| formula | symmetry | case | functional | computed band gap [eV] | measured |
|---|---|---|---|---|---|
| wurtzite InSb | P6₃mc | - | HSE06 | 0.3 | InSb (sphalerite, F-43m): band gap = 0.17 eV (300 K, direct) |
| 8H-SiC | - | - | PBEsol | 1.7 | band gap = 2.86 eV (8H, indirect, exciton gap) |
| ordered Sr₀.₅Ca₀.₅PdGa₂Si | C2 | - | PBEsol | 0.0 | - |
| Ir1 Ru6 | R3̄m | lattice fixed to that of IrCo₆ | PBEsol | 0.0 | - |
| Ag3 Hf1 | P4/nmm | - | OFR2 | 0.0 | - |
| Ba2 N4 Sc1 | I4/mmm | - | r²SCAN | 0.0 | - |
| wurtzite GaP | - | under 4 GPa | HSE06 | 2.2 | GaP (P63mc): band gap = 2.19 eV (nanostructure, film, 10 K, photoluminescence excitation) |
| Nb6Pd3Au | Amm2 | - | PBEsol | 0.0 | - |
| ordered Ba₀.₇₅Sr₀.₂₅Mg | P4/mmm | uniaxial strain ε = +1.5% along [001] | HSE06 | 0.0 | - |
| C₂H₄N₂S₂ | P2₁/c | under 3 GPa | GW (G0W0 from r2SCAN) | 3.8 | - |
| As2 Sb1 Sc4 Se1 | P2/m | +3.6% (001) biaxial strain | r²SCAN | 0.0 | - |
| ordered MoS₀.₅Se₁.₅ | P3m1 | - | r2SCAN+rVV10 | 0.9 | - |